formula; space group; system; lab value; functional; cell volume per atom [Å^3/atom]
Ba3HfTi2O9; Pmm2, #25; -; -; r2SCAN; 13.5
Pb2ZrTiO6; R3m, #160; -; -; PBEsol; 13.3
Ti2SiGe; P2_1/m, #11; under biaxial strain of +0.5% in the (001) plane; -; PBEsol; 15.1
MoTe2; P21/m; +1% uniaxial strain along [010]; unstrained MoTe2 (P63/mmc): volume 24.96 Å³/atom (diffraction); rev-vdW-DF2; 25.6
AuMnC2O6; R-3, #148; -; -; LDA; 10.2
WTaGe2Si2; P4/mmm, #123; -; -; PBEsol; 14.6
InGaSe2; R3m, #160; -; -; r2SCAN+D3(BJ); 26.8
Ge3Si; P-6m2; -1% uniaxial strain along [0001]; -; r2SCAN; 21.9
W2MoO9; Cmmm, #65; -; -; SevenNet-0 (machine-learned potential); 15.7
AgFeO2; Cmcm, #63; +1% [100] uniaxial strain; unstrained AgFeO2 (R-3m): volume 12.39 Å³/atom (diffraction); PET-OMat-S (machine-learned potential); 12.9
CaF2-type NiSi2; -; pressurized to 4.5 GPa; NiSi2 (Fm-3m) at ambient pressure: volume 13.17 Å³/atom (diffraction); GFN1-xTB (tight binding); 14.3
Pt2GeSi; Pmn2_1, #31; under biaxial strain of +2% in the (010) plane; -; SevenNet-l3i5 (machine-learned potential); 16.4
InGaTe2; R-3m, #166; -; -; PET-OMAD-S (machine-learned potential); 26.7
In2Ga2AlN5; C222_1, #20; -; -; GFN1-xTB (tight binding); 14.4
AgNaCl2; R-3m, #166; -; -; PBE; 22.6
LaNi2Si3; P6/mmm, #191; under biaxial strain of +1.6% in the (0001) plane; -; PBEsol; 15.2